How well do first-principles methods describe EuAu5 (P6/mmm)?

Lattice constant a. In the lab it is 5.576 Å (diffraction). Calculations give 5.524 Å with PBEsol.

Net moment. Measurements give 1.17 μB/atom (at 2 K, by magnetisation measurements, on a single crystal) and 1.167 μB (saturation moment per atom, single crystal, 2 K, saturation magnetisation). Calculations give 1.165 μB/atom with PBE, 1.159 μB/atom with PBEsol and 1.178 μB/atom with r²SCAN.

Band gap. In the lab it is 0 eV (metallic, no gap). Calculations give 0.00 eV with r²SCAN, 0.00 eV with PBE and 0.00 eV with PBEsol.

Volume. In the lab it is 20.53 Å³/atom (diffraction). Calculations give 20.28 Å³/atom with PBEsol, 21.01 Å³/atom with r²SCAN, 21.55 Å³/atom with PBE and 21.76 Å³/atom with MACE-MPA-0 (machine-learned potential).

Lattice constant c. In the lab it is 4.575 Å (diffraction). Calculations give 4.609 Å with PBEsol.